Computed values

formula & symmetry & system & method & volume [Å³/atom] & expt. \\
\hline
ZnSbBr & Cmcm & - & rev-vdW-DF2 & 30.4 & - \\
potassium cadmium oxide K$_4$CdO$_3$ & Cc & - & r2SCAN+rVV10 & 21.3 & - \\
RhTe7Se32 & P1 & - & r2SCAN+rVV10 & 30.1 & - \\
P$_4$O$_{10}$ & I$\bar{4}$3m & without spin polarization & r2SCAN & 17.3 & P4O10 (Pnma): volume = 11.69 Å³/atom (diffraction) \\
iridium osmium telluride Ir$_2$OsTe$_8$ & P$\bar{1}$ & - & r2SCAN+rVV10 & 24.4 & - \\
TlSbTe$_2$ & R$\bar{3}$m & - & r2SCAN & 34.2 & volume = 32.93 Å³/atom (diffraction) \\
hafnium zirconium carbide HfZr$_4$C$_4$ & C2/m & - & r2SCAN & 14.4 & - \\
intermetallic La$_9$Co$_2$In$_3$ & P$\bar{3}$m1 & - & r2SCAN & 31.2 & - \\
Al4Si & I4/m & - & r2SCAN & 15.4 & - \\
Ag2MgSiSe4 & Pc & - & HSE06 & 25.4 & - \\
CuTi$_8$O$_{40}$S$_7$ & P1 & - & r2SCAN & 13.1 & - \\
sodium lithium antimonide NaLi$_2$Sb & Fm$\bar{3}$m & - & r2SCAN+rVV10 & 19.5 & - \\
lanthanum iron germanide LaFe$_2$Ge$_2$ & I4/mmm & - & r2SCAN & 18.3 & - \\
hcp Mg & P6$_3$/mmc & without spin polarization & r2SCAN+rVV10 & 22.5 & Mg (P63/mmc): volume = 23.79 Å³/atom (diffraction) \\
barium lanthanum telluride BaLa$_3$Te$_4$ & Cmmm & - & r2SCAN+rVV10 & 35.6 & - \\
intermetallic Zr$_6$PtSn & Pm$\bar{3}$ & - & r2SCAN & 21.1 & - \\
zirconium niobium germanide Zr$_3$Nb$_2$Ge$_3$ & P6$_3$/mcm & - & r2SCAN+rVV10 & 18.4 & - \\
thallium neodymium telluride TlNd$_3$Te$_2$ & C2/m & - & r2SCAN & 32.6 & - \\
bismuth cadmium aluminum oxide BiCd$_2$AlO$_6$ & R3 & - & r2SCAN & 12.4 & - \\
CuAlS$_2$O$_8$ & C2/m & - & r2SCANh & 12.5 & - \\
intermetallic La$_2$IrGa & P2$_1$/m & - & r2SCAN & 26.3 & - \\
thallium gold selenide Tl$_4$Au$_6$Se$_5$ & P$\bar{6}$2c & - & r2SCANh & 28.2 & - \\
SrIrIn2 & Cmcm & - & r2SCAN+rVV10 & 23.8 & - \\
intermetallic KAu$_2$Cd$_4$ & I4/mmm & - & r2SCAN & 22.1 & - \\